{"formula": "HfZrCN", "sg": "P3m1, No. 156", "xc": "PBE", "in-plane ρλ product [10⁻¹⁶ Ω m²]": 21.60, "ρλ along the c-axis [10⁻¹⁶ Ω m²]": 8.393}
{"formula": "Fe9Co5Ni2", "sg": "P4/mmm", "xc": "PET-OMat-S (machine-learned potential)", "ΔHf [eV atom⁻¹]": -0.02}
{"formula": "SnSiGeC", "sg": "R3m, No. 160", "xc": "WC", "ΔHf [eV atom⁻¹]": 0.39}
{"formula": "NaCa₂V₃O₁₀", "sg": "P4/mmm, No. 123", "xc": "r²SCAN", "calculated minimum direct band gap [eV]": 0.937}
{"formula": "HfSSe", "sg": "P-3m1, No. 164", "xc": "r2SCAN+rVV10", "cell volume per atom [Å³/atom]": 23.7}
{"formula": "LiAu₂PbSn₂", "sg": "R3m, No. 160", "xc": "MACE-MPA-0 (machine-learned potential)", "elastic stiffness c44 [GPa]": 12.77}
{"formula": "Ta₂NbW₂C₅", "sg": "C2/m, No. 12", "case": "+1.5% uniaxial strain along [001]", "xc": "r²SCAN", "density of states N(E) averaged over approximately EF ± 0.2 eV [states/eV per atom]": 0.395, "E_strained − E_unstrained [meV/atom]": 3.141, "uniaxial stress (tension positive) [GPa]": 6.270}
{"formula": "ordered WSe₁.₅Te₀.₅", "case": "atomically thin sheet, +1% biaxial strain in its plane", "xc": "PBE", "calculated minimum direct band gap [eV]": 1.311}
{"formula": "SrPbF₄", "sg": "P4/mmm, No. 123", "xc": "PBEsol", "ε(0)": 16.5}
{"formula": "Ge5Sn", "sg": "P2/m", "xc": "PBEsol", "lattice constant a [Å]": 7.153, "b lattice parameter [Å]": 4.123, "cell length c [Å]": 10.09, "volumetric mass density [g/cm^3]": 5.379, "average nearest-neighbor distance [Å]": 2.495, "lattice angle β of the conventional cell [°]": 90.03}
{"formula": "Co₂FeTl", "sg": "Fm-3m, No. 225", "xc": "PBEsol", "ΔHf [eV atom⁻¹]": 0.31}
{"formula": "AgAlSn", "sg": "I4mm, No. 107", "case": "on the lattice of AgInSn", "xc": "PBE", "remark": "doubtful", "density of states N(E) averaged over approximately EF ± 0.2 eV [states/eV per atom]": 0.443, "Fermi velocity averaged over the Fermi surface [10⁵ m/s]": 10.44}
{"formula": "H₂CdO₂", "case": "atomically thin sheet", "xc": "PBEsol", "softest optical mode frequency at q = 0 (negative if unstable) [cm⁻¹]": 220.3}
{"formula": "Ga₆AlSb₇", "sg": "Imm2, No. 44", "xc": "LDA", "remark": "doubtful: it includes the strain energy of another functional's geometry", "ΔHf [eV atom⁻¹]": -0.15}
{"formula": "HfZrO₃Te", "sg": "Pmm2, No. 25", "xc": "PBE0@PBE", "calculated bandgap [eV]": 1.95}
{"formula": "PdNiGe2", "sg": "P21/m", "case": "-0.5% biaxial strain in the (001) plane", "xc": "PET-MAD-S 1.6 (machine-learned potential)", "E_strained − E_unstrained [meV/atom]": 0.415, "average in-plane stress (tensile positive) [GPa]": -0.905}
{"formula": "NaCl-type caesium bromide", "case": "-4.5% biaxial strain in the (001) plane", "xc": "r²SCAN", "softest optical mode frequency at q = 0 (negative if unstable) [cm⁻¹]": 60.99}
{"formula": "HgMgSeTe", "sg": "R3m, No. 160", "xc": "PBEsol", "volumetric mass density [g/cm^3]": 7.345, "average nearest-neighbor distance [Å]": 2.829, "lattice constant a [Å]": 4.076, "cell length c [Å]": 20.34, "Mg-site bond length averaged over the 6 nearest neighbours [Å]": 2.863}
{"formula": "InNaO", "sg": "P4/mmm", "xc": "PBE", "cell volume per atom [Å³/atom]": 17.6}
{"formula": "MgZnW2O6", "sg": "R3", "xc": "r²SCAN", "ΔHf [eV atom⁻¹]": -2.00}
{"formula": "Sr₂NbTiO₆", "sg": "P4/mmm, No. 123", "case": "+1% uniaxial strain along [001]", "xc": "PBEsol", "cell volume per atom [Å³/atom]": 12.7}
{"formula": "Ge₄SSeTe₂", "sg": "Pm, No. 6", "xc": "HSE06@PBE", "calculated minimum direct band gap [eV]": 0.892}
{"formula": "K2Ca2AsSb", "sg": "P4mm", "xc": "MACE-MPA-0 (machine-learned potential)", "isotropic shear modulus μ (Hill approximation) [GPa]": 12.37, "Hill-averaged Young's modulus [GPa]": 31.77, "elastic stiffness c11 [GPa]": 46.90, "elastic stiffness c12 [GPa]": 9.59, "elastic stiffness c13 [GPa]": 17.49, "elastic stiffness c33 [GPa]": 38.51}
{"formula": "LiAg₂", "sg": "P2/m, No. 10", "case": "+1% uniaxial strain along [010]", "xc": "PBE", "density of states N(E) averaged over approximately EF ± 0.2 eV [states/eV per atom]": 0.253}
{"formula": "CdZn3O4", "sg": "Amm2", "xc": "PBE+D4", "electron band mass [m_e]": 0.10}
{"formula": "Hf₄SnGeSi₂O₁₆", "sg": "P-4m2, No. 115", "case": "-1.6% uniaxial strain along [001]", "xc": "PBEsol", "lattice constant a [Å]": 6.677, "cell length c [Å]": 6.140, "volumetric mass density [g/cm^3]": 7.385, "average nearest-neighbor distance [Å]": 1.791, "minimum first-shell distance around O [Å]": 1.639, "maximum first-shell bond length around oxygen [Å]": 2.350}
{"formula": "SiWO₅", "sg": "Pm, No. 6", "case": "+0.5% biaxial strain in the (001) plane", "xc": "rev-vdW-DF2", "cell volume per atom [Å³/atom]": 13.2}
{"formula": "hexagonal zinc telluride", "sg": "P6₃mc, No. 186", "case": "at 6 GPa", "xc": "PBEsol", "softest optical mode frequency at q = 0 (negative if unstable) [cm⁻¹]": 27.78, "mean high-frequency relative permittivity": 8.712, "polarization-averaged long-wavelength refractive index": 2.952, "measured": "ZnTe (cubic, F-43m) at ambient pressure: refractive index = 2.684 (at 10000 nm); ZnTe (sphalerite, F-43m) at ambient pressure: electronic permittivity = 7.28"}
{"formula": "CaCd₂P₂", "sg": "P-3m1, No. 164", "case": "+1% biaxial strain in the (0001) plane", "xc": "GLLB-SC", "calculated bandgap [eV]": 1.70, "measured": "unstrained CaCd2P2 (P-3m1): band gap = 1.58 eV (powder, photoluminescence)"}
{"formula": "Nb₂CSi", "sg": "R-3m, No. 166", "xc": "SevenNet-0 (machine-learned potential)", "remark": "without LO-TO splitting", "highest-frequency Γ mode without LO–TO splitting [cm⁻¹]": 570}
{"formula": "CuAu-I ordered InGaAs2", "sg": "P-4m2", "xc": "SCAN", "remark": "doubtful: it includes the strain energy of another functional's geometry", "ΔE relative to Cm [meV/atom]": 6.29}
{"formula": "ScInGaN₃", "sg": "Imm2, No. 44", "xc": "PBEsol", "ΔHf [eV atom⁻¹]": -0.73}